Computed values

trigonal Y3Zr2N4 (P-3m1, #164) (wavelength: 633, thickness: 10) was studied in PBEsol, for the best-conducting or the mean polarisation (remark: above a zero of ε1 at 0.33 eV that is too damped to count), where its ħω_p of the lowest plasmon (most conductive polarisation or polarisation average) equals 13.49 eV.
Within r²SCAN+rVV10, hexagonal Ca2CuBe2P3 (P6_3/mmc, #194) is found to have a V/N of 16.9 A^3/atom.
Within r²SCAN, double perovskite Ca2AlTaO6 is found to have a formation enthalpy of -3.38 eV per atom.
cubic Zr3Ni3Sb4 (I-43d, #220) was studied in AMSET without the carriers' screening of phonons (r²SCAN's bands fitted to HSE06's, with spin-orbit coupling), where its ratio of POP to total scattering rate for electrons in the pristine crystal at T = 600 K equals 97 %, its thermoelectric power factor (PF) anisotropy ratio, best/worst axis, with electron doping optimised for the best axis (AMSET, T = 600 K) equals 1.0, its AMSET-calculated best-axis power factor (PF) at 600 K, maximized over electron concentration equals 36.0 μW/(cm K²), its AMSET n-type conductivity at 600 K for n = 10¹⁹ cm⁻³ equals 216 S/cm and its AMSET carrier mobility at an n-type doping level of 10¹⁹ cm⁻³ and T = 600 K equals 135 cm²/(V s).
monoclinic GaAl2Sb3 (Cc, #9) was studied in r²SCANh, where its calculated band-gap energy equals 1.70 eV.
Experimentally, Tl4SnS4 (P21/c) has a volume of 28.52 Å³/atom (293 K, diffraction). Within HSE06, Tl4SnS4 (P21/c) is found to have a V/N of 30.9 A^3/atom.
Within AMSET without the carriers' screening of phonons (r²SCAN's bands fitted to HSE06's, with spin-orbit coupling), tetragonal NaZn2GaTe4 (I-42m, #121) is found to have a hole mobility at 300 K (AMSET) of 34 cm²/(V s), a Seebeck coefficient calculated with AMSET at 300 K and a hole concentration of 10¹⁹ cm⁻³ of 293 uV/K, an AMSET-calculated p-type mobility at 300 K along the axis with the second-highest mobility of 30 cm²/(V s), a hole POP scattering rate at 300 K (undoped crystal) of 68.0 per ps, a POP share of the total hole scattering rate at 300 K (pure crystal) of 91 % and an AMSET electrical conductivity at 300 K for a hole concentration of 10¹⁹ cm⁻³ of 39 S/cm.
rhombohedral LuHfN2 (R-3m, #166) was studied in r²SCAN, where its formation enthalpy equals -2.03 eV per atom.
AuCu3-type LaSn3 was studied in Eliashberg theory (on r²SCAN's linear response, with PBEsol's spin-orbit correction), where its intrinsic coherence length ξ_0 (r²SCAN, SOC-corrected where applicable) equals 85 nm, its λ × mean-squared phonon energy equals 89.9 meV² and its logarithmic average phonon frequency ω_log in r2SCAN, including any spin-orbit correction equals 7.7 meV.
In the lab, Cu2CdGeS4 (Pmn21) shows a band gap of 2.04 eV (powder, external quantum efficiency edge) and a density of 4.6 g/cm³ (orthorhombic, calculated from X-ray cell). wurtzite-stannite Cu2CdGeS4 (Pmn2_1, #31) was studied in r²SCANh, where its calculated lowest direct bandgap equals 1.55 eV, its calculated energy gap including spin-orbit interaction equals 1.55 eV, its ρ_calc equals 4.62 g/cc and its energy above the convex hull of competing phases equals -16 meV atom⁻¹.
tetragonal Ti5Tc3 (P4/mmm, #123) was studied in r²SCAN, where its ρ_calc equals 7.09 g/cc, its energy above the convex hull of competing phases equals 3 meV atom⁻¹, its E_coh equals 5.71 eV per atom and its D(E_F) equals 0.68 per eV per atom.
tetragonal Na8BeAl4Si7O24Cl2 (P-4, #81) was studied in r²SCAN, where its ρ_calc equals 2.32 g/cc, its energy above the convex hull of competing phases equals 9 meV atom⁻¹ and its E_coh equals 5.70 eV per atom.
monoclinic CsSbS2 (P2_1/c, #14) was studied in strained cells' levels (r²SCAN, without spin-orbit coupling), where its deformation potential Ξ of the conduction band equals 2.4 eV.
Within G0W0 from r²SCAN, cubic ZrIr (Pm-3m, #221) is found to have an excited-electron lifetime at 2 eV from one-shot GW of 3.9 fs, a single-shot GW inelastic MFP of excited electrons at 2 eV of 2.3 nm, a single-shot GW inelastic MFP of excited electrons at 5 eV of 0.8 nm, an inelastic lifetime τ of 2 eV holes in the G0W0 approximation of 6.6 fs and a hole λ_inel (2 eV, G₀W₀) of 4.2 nm.
Within r²SCAN, tetragonal Mg5OS4 (I-4m2, #119) is found to have a ρ_calc of 2.25 g/cc, an energy above the convex hull of competing phases of 116 meV atom⁻¹ and an E_coh of 4.14 eV per atom.
orthorhombic CaZrO3 was studied in r²SCAN, where its conduction-band density of states effective mass equals 0.95 mₑ, its m*_DOS,h equals 3.88 mₑ, its minimum interband spacing to the next-higher band over near-edge electron states equals 0.08 eV, its lightest principal electron mass equals 0.82 mₑ, its maximum directional electron effective mass equals 1.28 mₑ and its energy separation between the CBM and the opposite-spin conduction band edge equals 0.00 eV.